Computed values

Within PBE0, CuSb4AlTe8 (C2/m, No. 12) is found to have a theoretical electronic band gap of 0.2 eV.
Sn2NbSe3Te3 (P3m1) was studied in r²SCAN+rVV10 (remark: doubtful: it includes the strain energy of another functional's geometry), where its formation energy from the elements equals -0.4 eV per atom.
K2Li8TaNbO10 (P1, No. 1) was studied in r2SCAN meta-GGA (remark: doubtful), where its CBM effective mass equals 6.91 m_0.
PbHgSe2 (P3m1) was studied in DFT (PBEsol), where its atomic volume equals 33 Å³ per atom.
Within DFT (PBE), BaCaOS (R3m, No. 160) is found to have a frequency of the lowest Γ-point optical mode (negative values denote imaginary frequencies) of 84.45 cm^-1, a mean electronic dielectric constant ε∞ of 4.763, a directionally averaged long-wavelength refractive index of 2.182 and an extraordinary minus ordinary refractive index of -0.009.
In2Al8P5Sb5 (Cm, No. 8) (+3% uniaxial strain parallel to [010]) was studied in PBE+D3, where its hole effective mass (harmonic mean over directions) equals 0.345 m_0.
Within DFT (PBEsol), Ba2SrTi3O9 (barium strontium titanium oxide) (P4mm, No. 99) (-2.4% equibiaxial strain in (001)) is found to have a unit-cell parameter a of 3.850 angstrom, a length of lattice vector c of 12.51 angstrom, a crystal density of 5.821 g/cc, an average nearest-neighbor distance of 2.044 angstrom, a shortest center-to-vertex distance in the Ti coordination polyhedron of 1.803 angstrom and a longest Ti–X distance (X = first-shell neighbor) of 2.428 angstrom.
In2GaSb3 (indium gallium antimonide) (P3m1, No. 156) (+3% equibiaxial strain in (0001)) was studied in r2SCAN meta-GGA (remark: doubtful), where its average DOS within approximately ±0.2 eV of the Fermi level equals 0.030 states/eV per atom.
Within r2SCAN meta-GGA, KBiTi2O6 (potassium bismuth titanium oxide) (P4/mmm, No. 123) (keeping the KBiHf2O6 lattice) is found to have a CBM effective mass of 0.87 m_0.
NiAs2 (nickel arsenide) (C2/c, No. 15) was studied in DFT (PBE) (remark: without LO-TO splitting), where its top zone-centre optical mode equals 312 cm^-1.
chalcopyrite AgInSe2 (I-42d, No. 122) was studied in r2SCAN meta-GGA, where its atomic volume equals 28 Å³ per atom. Measurements on it find a volume of 27.27 Å³/atom (diffraction).
MoAg intermetallic (Cmmm, No. 65) (+0.75% shear, axes [010] and [100]) was studied in PET-MAD-S 1.6 (machine-learned potential), where its frequency of the lowest Γ-point optical mode (negative values denote imaginary frequencies) equals 57.67 cm^-1.
Within revTPSS, AlN (aluminum nitride) (P6_3/mmc, No. 194) (+1.5% uniaxial strain parallel to [11-20]) is found to have an atomic volume of 9 Å³ per atom. As measured, unstrained AlN (P63mc) has a volume of 10.43 Å³/atom (diffraction).
Within SevenNet-0 (machine-learned potential), Pd6Si2Ge (P-62c) is found to have a transverse acoustic velocity vT in polycrystalline form of 1.636 km s⁻¹ and a Debye temperature from elastic wave velocities of 224.8 K.
Al3N2P (Imm2, No. 44) was studied in SevenNet-0 (machine-learned potential), where its B0 equals 127 GPa.
TaN (tantalum nitride) (P-62m, No. 189) was studied in PET-OMAD-S (machine-learned potential), where its atomic volume equals 11 Å³ per atom. As measured, it has a volume of 11.34 Å³/atom (diffraction).